Simulation summary

| Crystal | Space group | Case | Functional | Remark | Result | measured |
|---|---|---|---|---|---|---|
| Mo3Zn2O8 | P6_3mc | - | RPBE | - | cell parameter a 5.849 angstrom; unit cell dimension c 10.205 angstrom | a = 5.759, c = 9.903 Å (diffraction) |
| Nb3Br8 | R-3m | - | rVV10 | without LO-TO splitting | highest optical phonon frequency at Γ 291 cm⁻¹ | highest zone-centre phonon = 310 cm⁻¹ (300 K, polarized Raman scattering) |
| 1T-CrTe2 | - | - | LAK | - | cell volume per atom 29 Å3/atom | - |
| CuCrO2 | R-3m | - | revPBE | - | calculated smallest direct band-gap energy Eg,dir 1.59 eV | smallest direct gap = 3.24 eV (powder, 295 K, diffuse reflectance) |
| rock-salt EuTe | - | - | AM05 | - | net spin moment 3.5 μB/atom | - |
| rock-salt PbTe | - | - | HSE06+D3 | - | total (electronic + ionic) dielectric constant 180 | static permittivity = 412 |
| BaB6 | Pm-3m | - | r²SCAN+D4 | - | cell volume per atom 11 Å3/atom | volume = 11.11 Å³/atom (diffraction) |
| Ga2SrS4 | Fddd | - | MS2 | - | cell volume per atom 24 Å3/atom | - |
| ZnTmCsTe3 | Cmcm | - | revPBE | 4f levels left out | calculated smallest direct band-gap energy Eg,dir 1.51 eV | - |
| Ga3Ce3Ge2O10S3 | P-62c | - | SCAN | - | formation enthalpy -2.3 eV atom⁻¹ | - |
| tetragonal Pt2Si | - | at the r2SCAN geometry | RPA | - | formation enthalpy -0.7 eV atom⁻¹ | formation enthalpy = -213 kJ/mol (298 K) |
| AlBr3 | P2_1/c | - | B3LYP | it relaxed far from the starting structure | calculated E_gap 6.3 eV | - |
| BaV2O6·H2O | P212121 | - | AM05 | - | single-crystal elastic constant C33 25.0 GPa; single-crystal elastic constant C44 11.0 GPa; single-crystal elastic constant C66 23.2 GPa | - |
| K3Mo10O30 | C2/m | - | r²SCAN+U | - | cell parameter a 18.500 angstrom; b-axis length 7.549 angstrom; unit cell dimension c 10.012 angstrom; β 118.80 ° | - |
| CdTmCsTe3 | Cmcm | - | revPBE | - | cell parameter a 4.573 angstrom; b-axis length 17.883 angstrom; unit cell dimension c 11.972 angstrom | a = 4.457, b = 16.824, c = 11.696 Å (293 K, diffraction, on the paper's own axes) |
| KB6 | Pm-3m | - | PBE+D3 | - | formation enthalpy 0.0 eV atom⁻¹ | - |
| paraelectric SbSI | - | - | LDA | - | formation enthalpy -0.3 eV atom⁻¹ | SbSI (phase not stated): formation enthalpy = -25.4 kcal/mol (vapour pressure measurement) |
| Zn2P2S6 | C2/m | geometry: r2SCAN-rVV10 | PBE0 | - | calculated E_gap 3.9 eV | optical gap = 3.4 eV |
| Hg3Tl2Se4 | C2/c | - | HSE06 | - | cell parameter a 12.570 angstrom; b-axis length 6.890 angstrom; unit cell dimension c 14.025 angstrom; β 112.59 ° | - |
| rock-salt HfN | Fm-3m | - | PBE | - | bulk modulus B0 265 GPa | bulk modulus = 306 GPa (rock salt, from single-crystal elastic constants) |
| Na3Si17 | Fd-3m | - | PBE+D3 | - | formation enthalpy 0.0 eV atom⁻¹ | - |
| Heusler AlTiCo2 | Fm-3m | - | MS2 | in its own antiferromagnetic order | net spin moment 0.0 μB/atom | saturation moment per atom = 0.177 μB (L2_1) |
| Na2Ga2GeS6 | Fdd2 | - | HSE06 | - | formation enthalpy -0.9 eV atom⁻¹ | - |
| beta-PbF2 | - | - | RPBE | - | cell parameter a 6.099 angstrom | a = 5.927 Å (β, fluorite type) |
| stannite-type SnZnCu2Se4 | - | - | BEEF-vdW | - | cell parameter a 5.812 angstrom; unit cell dimension c 11.658 angstrom | a = 5.688, c = 11.338 Å (diffraction) |
| zinc-blende InP | - | - | r²SCAN+D3 | - | total (electronic + ionic) dielectric constant 12 | static permittivity = 12.4 (cubic) |
| orthorhombic ZrSrO3 | Pnma | - | HSE06 | - | cell parameter a 5.827 angstrom; b-axis length 8.193 angstrom; unit cell dimension c 5.779 angstrom | a = 4.101 Å (perovskite, on the paper's own axes) |
| CeSi | Pnma | - | HSE06+D3 | - | formation enthalpy -0.9 eV atom⁻¹ | - |
| BaEu2ZnO5 | Pnma | - | HSEsol | - | calculated smallest direct band-gap energy Eg,dir 3.15 eV | - |
| Mg3SrSiN4 | I4_1/a | - | B3LYP | - | calculated smallest direct band-gap energy Eg,dir 4.58 eV | - |
| SrSeO4 | P21/c | - | PBE+D3 | - | cell volume per atom 15 Å3/atom | volume = 14.52 Å³/atom (diffraction) |
| BiSeI | Pnma | - | AM05 | it relaxed far from the starting structure | formation enthalpy -0.4 eV atom⁻¹ | formation enthalpy = -102.7 kJ/mol (powder, 298 K, EMF of concentration cells) |